DFT results

According to HSE06, tetragonal KAg2VO4 (#121) (at 2.5 GPa) has a calculated band gap Eg of 2.5 eV. At the PBEsol+D3 level, AsSI (P21/m) (on the lattice of AsSBr) shows a calculated band gap Eg of 1.0 eV. According to PBEsol, tetragonal Mg2CdZnTe4 (#115) has a calculated band gap Eg of 1.5 eV. At the BLYP level, BaCa3Zn2 (P4mm) shows a calculated band gap Eg of 0.0 eV. At the HSE06 level, orthorhombic Bi2O2S (#58) (at 8 GPa) shows a calculated band gap Eg of 1.5 eV. At the HSE12s level, orthorhombic SrCuO2 (strained +1.2% in shear between [010] and [001]) shows a calculated band gap Eg of 0.0 eV. Experimentally, SrCuO2 (Cmcm) has an optical gap of 1.42 eV (roughly, for light polarised along the Cu–O chains, at 300 K, by optical absorption and photoreflectance, on a single crystal). According to HSE06, tetragonal ScRh2NiB (#123) (+3% (110) biaxial strain, out-of-plane dimension fixed) has a calculated band gap Eg of 0.0 eV. According to r2SCAN+SOC, rhombohedral InGa3AlSb5 (#160) (+2% (0001) biaxial strain) (remark: doubtful: the gap is so narrow that the bands may be crossed or inverted) has a calculated band gap Eg of 0.0 eV. At the DD-RSH-CAM level, orthorhombic Sn2CN4 (#41) (under uniaxial strain of +1.2% in the [001] direction) shows a calculated band gap Eg of 3.8 eV. According to LDA, CdGa2O4 spinel has a calculated band gap Eg of 1.9 eV. Measurements on it find a band gap of 3.5 eV (powder, diffuse reflectance). According to AM05, tetragonal Cs2GeF2Cl4 (#139) (at 1 GPa) has a calculated band gap Eg of 2.9 eV. At the LDA level, rhombohedral BiAlF6 (#148) (at 4 GPa) shows a calculated band gap Eg of 5.4 eV. At the revM06 level, RbLi2YCl6 (R-3) shows a calculated band gap Eg of 8.3 eV. According to HSE06, orthorhombic InGaPAs (#25) (under uniaxial strain of -3.6% in the [001] direction) has a calculated band gap Eg of 1.2 eV. At the HSE06 level, tetragonal Zr2Co2BiSb (#115) (superlattice with 1/1 periodicity) shows a calculated band gap Eg of 1.4 eV. According to HSE06, hexagonal MgRhAl (#189) has a calculated band gap Eg of 0.0 eV. According to evGW0@r2SCAN, rhombohedral SrLa2TiO6 (#148) (with the lattice vectors of CaLa2TiO6) has a calculated band gap Eg of 5.9 eV. At the DD-r2SCANH level, trigonal AlBiO4 (#152) shows a calculated band gap Eg of 4.1 eV. At the PBEsol level, tetragonal Pt2ZnAl (#123) shows a calculated band gap Eg of 0.0 eV. At the HSE06 level, hexagonal TiSi2C3 (#186) (under uniaxial strain of +1% in the [0001] direction) shows a calculated band gap Eg of 1.8 eV. At the PBEsol level, cubic HgS (#225) (with the lattice vectors of PbS) shows a calculated band gap Eg of 0.0 eV. In the lab, unstrained HgS (hexagonal, P3121) shows a band gap of 2.0 eV (300 K). At the HSE06 level, rhombohedral CdGePAs (#160) shows a calculated band gap Eg of 0.0 eV. At the HSE06 level, EuAgTeF (P4/nmm) shows a calculated band gap Eg of 1.9 eV. At the HLE17 level, rhombohedral BeZnSe2 (#160) (under uniaxial strain of +1% in the [0001] direction) shows a calculated band gap Eg of 3.1 eV. According to LDA, triclinic AgCdVSO3 (#1) (with the lattice vectors of AgZnVSO3) has a calculated band gap Eg of 1.3 eV. At the HSE06 level, Cd6S4SeTe (P3m1) shows a calculated band gap Eg of 0.7 eV. According to PBEsol, trigonal Nb5MoCN5 (#156) has a calculated band gap Eg of 0.0 eV. At the WC level, rhombohedral La4Zn3Ga (#166) shows a calculated band gap Eg of 0.0 eV. At the evGW0@PBEsol level, rhombohedral Al2CO (#166) (+2.25% (10-10) biaxial strain) shows a calculated band gap Eg of 1.7 eV. According to HSE06, tetragonal LaMgPd2Zn (#119) has a calculated band gap Eg of 0.0 eV. At the HSE06+D3 level, trigonal HfZr2S6 (#162) shows a calculated band gap Eg of 1.8 eV. According to mBJ, InHCl2 (R-3m) has a calculated band gap Eg of 4.1 eV.